## hexagonal Ru3Nb (#194)
optB88-vdW results
atomic volume: 14.8 Å3/atom

## Ag2Au2SnPbO4 (C2)
PBEsol+D3(BJ)+U results
atomic volume: 15.8 Å3/atom

## N2Se3O2 (C2/c)
r²SCAN+D3(BJ) results
atomic volume: 18.1 Å3/atom

## α-SnS, (100) biaxial strain, ε = +1%
PET-OMat-S (machine-learned potential) results
atomic volume: 26.0 Å3/atom
experiment: unstrained SnS (Pnma): volume 24.54 Å³/atom (diffraction)

## ZrGeO4 (Cmmm)
HSE06 results
atomic volume: 11.1 Å3/atom
experiment: ZrGeO4 (I41/a): volume 10.41 Å³/atom (diffraction)

## tetragonal AlGa2Ir3 (#123), (001) biaxial strain, ε = +1.5%
TM results
atomic volume: 13.9 Å3/atom

## hexagonal PtLaSb (#186)
HSE06 results
atomic volume: 25.2 Å3/atom

## Na2CdSnSeS3 (P1)
PBEsol results
atomic volume: 27.1 Å3/atom

## hcp Al (#194), under uniaxial strain of -0.8% in the [0001] direction
HSE06 results
atomic volume: 16.3 Å3/atom
experiment: unstrained Al (Fm-3m): volume 16.60 Å³/atom (diffraction)

## La2Br4ICl (Amm2)
PBEsol results
atomic volume: 32.2 Å3/atom

## rhombohedral ScRbTe2 (#166)
PBEsol results
atomic volume: 32.8 Å3/atom

## cubic FeCo2Si (#225)
r2SCAN results
atomic volume: 11.0 Å3/atom